First-principles data

DFT-PBE predicts that GaO3Sc (space group R3c, rhombohedral) has an atomic volume of 11 Å³ per atom. DFT-PBEsol gives SrMnSi (space group P4/nmm) an atomic volume of 23 Å³ per atom. DFT-PBE gives YGaO3 (space group R-3c) an atomic volume of 11 Å³ per atom. DFT-r2SCAN gives ordered PbHf0.5Ti0.5O3 (space group P4/mmm, tetragonal) (under 6 GPa) an atomic volume of 13 Å³ per atom. MACE-MPA-0 (machine-learned potential) gives KI (space group Pm-3m) an atomic volume of 41 Å³ per atom. When KI (Fm-3m) is measured, the volume is 44.09 Å³/atom (diffraction). MACE-MPA-0 (machine-learned potential) predicts that Nb4MnC2S4 (space group P2/m) (+2% uniaxial strain along [100]) has an atomic volume of 15 Å³ per atom. DFT-PBEsol gives GeIrPd (space group P63/mmc, hexagonal) (under 8 GPa) an atomic volume of 14 Å³ per atom. MACE-MPA-0 (machine-learned potential) predicts that CLi (space group P-6m2, hexagonal) (remark: doubtful: it relaxed to a cell whose proportions differ from the given one's by over 8%) has an atomic volume of 9 Å³ per atom. As measured, CLi (Immm) has a volume of 11.99 Å³/atom (diffraction).